DFT results

Formula  Space group  System  Method  Remark  Result  measured
Zn3HgCd4Te8  C2  -  GGA-PBEsol  -  volume per atom 31.8 Å³/atom  -
CaCdF4  No. 59  (100) slab, 3.9-Å-thick slab  PBE0@PBE  -  ionization potential (IP) 9.58 eV  -
Y2MgSe4  No. 227  -  r2SCAN meta-GGA  doubtful: it includes the strain energy of another functional's geometry  E_form -2.00 eV/atom  -
iron trigallide (FeGa3)  No. 136  (001) slab, 9.9-Å-thick slab  GGA-PBE  doubtful  work function Φ 4.47 eV  -
vacancy-ordered double perovskite Rb2WCl6  Fm-3m  (111) surface, 22.7 Å film  r²SCAN+rVV10  -  electronic density of states near the Fermi level (within about 0.2 eV) 1.224 states/eV per atom  -
B4 zinc(II) oxide  -  (10-10) slab, 11.4-Å-thick slab  HSE06 hybrid DFT  -  calculated E_gap 2.45 eV  bulk ZnO (P63mc): band gap = 3.37 eV (powder, 10 K, photoluminescence)
Sr3P4  No. 9  Se atom occupying a P lattice site (SeP) (8-fold site), 1 out of 16  GGA-PBEsol  -  cell parameter a 5.756 Å; b-axis length 17.20 Å; lattice constant c 7.733 Å; doped-site bond distance d_avg, averaged over the 2 nearest neighbours 2.603 Å; per-atom volume change ΔV/V0 1.095 %  -
Al3GaTeSe3  No. 8  -  PET-OMAD-S+D3(BJ) (machine-learned potential)  -  compression modulus 35 GPa  -